First-principles data

A15 Cr3Ru (space group Pm-3n) / GGA-PBEsol / volume per atom: 11.9 Å3/atom
MnCaTeO$_{6}$ (space group P312, no. 149) / HSE / volume per atom: 12.4 Å3/atom
HfTi3C2 (space group P-3m1) / r²SCAN / volume per atom: 14.1 Å3/atom
ScSbSe (space group P4/nmm, no. 129) / r²SCAN / volume per atom: 24.4 Å3/atom
Cd$_{3}$PdBa$_{3}$ (space group C2/m, no. 12) / r²SCAN / volume per atom: 34.6 Å3/atom
Sr15Cu8InIr8O48 (space group P1) / r²SCAN+U / volume per atom: 12.3 Å3/atom
Hg15Cd17O32 (space group C2/m), no spin / r²SCANh / volume per atom: 15.5 Å3/atom
B2 PdMg / r²SCAN / volume per atom: 15.7 Å3/atom [expt.: volume 15.78 Å³/atom (diffraction)]
AgMg2GaS4 (space group Pmn21) / HSE / volume per atom: 22.3 Å3/atom
Hg$_{2}$Sb$_{2}$O$_{7}$ (space group Fd$\bar{3}$m, no. 227) / r²SCAN+rVV10 / volume per atom: 12.7 Å3/atom
Ni$_{7}$GeC$_{32}$O$_{32}$ (space group R3, no. 146), NM calculation / r²SCAN+rVV10 / volume per atom: 15.9 Å3/atom
TcTa$_{2}$ (space group I4/mmm, no. 139) / r²SCAN / volume per atom: 16.6 Å3/atom